Simulation summary

Task: estimate the r2SCAN result for Nb5N6 (P63/mcm).
Answer: cell volume per atom 11.1 Å3/atom
As measured, it has a volume of 11.02 Å³/atom (diffraction).

Q: What does Boltzmann equation in r²SCAN+rVV10 give for SrPbO2 (P21/m) (remark: relaxed again to a c axis 6% shorter than its try's)?
A: The proportion of κ_L due to wave-like phonon tunnelling at 300 K (Boltzmann equation, r2SCAN) is 3.79 % and the mean relative phonon linewidth at 300 K (r2SCAN) is 3.0 %.

Q: What does r2SCAN give for Zn2SiTe4 (I-42m)?
A: The density is 5.19 g/cm^3, the formation energy with respect to competing phases is 18 meV atom⁻¹ and the cohesive energy of the solid is 2.73 eV per atom.

Task: estimate the r2SCAN result for Zr2TaTe6 (C2/m).
Answer: bandwidth of hyperbolic dispersion 0.00 eV, C* 8, L* 63, a* (CIE 1976 L*a*b*) 7, b* component in CIE L*a*b* color space 4 and plasma energy (minimum over polarisation directions) 1.33 eV

Q: What does r2SCAN give for YCu2Si2(112) surface (I4/mmm)?
A: The work function φ is 4.37 eV.

Q: What does Meep, on r²SCAN give for CaHg5In2 (I4/mmm)?
A: The WGP extinction ratio at 365 nm is 22.9 dB and the transmittance of the wire-grid polariser at a wavelength of 365 nm is 76 %.

Q: What does r²SCAN+rVV10 give for ZnAl10O16 (R3m)?
A: The density is 3.94 g/cm^3, the formation energy with respect to competing phases is 35 meV atom⁻¹ and the cohesive energy of the solid is 6.36 eV per atom.

Task: estimate the r²SCAN+rVV10 result for PbCu2CdTe2S2 (C2).
Answer: formation energy from the elements -0.29 eV per atom

Q: What does r²SCAN+rVV10 give for Sc5GeTe4 (C2/m)?
A: The magnetic moment per atom is 0.00 Bohr magnetons per atom.

Q: What does r2SCAN give for Sr2YTaO6 (P21/c)?
A: The cell volume per atom is 14.1 Å3/atom.
When Sr2YTaO6 (P21/c) is measured, the volume is 14.04 Å³/atom (293 K, diffraction).

Task: estimate the r2SCAN result for Tb2(CN2)NBr (Cmmm).
Answer: formation energy from the elements -1.51 eV per atom

Task: estimate the r²SCAN+rVV10 result for Ti2TaCo (P4/mmm).
Answer: maximum atomic magnetic moment μ_max 1.31 Bohr magnetons, saturation magnetisation μ_0M_s 0.14 T, magnitude of the spin polarization at the Fermi level 10 % and energy of the lowest non-ferromagnetic order relative to the ferromagnetic state 13 meV per magnetic atom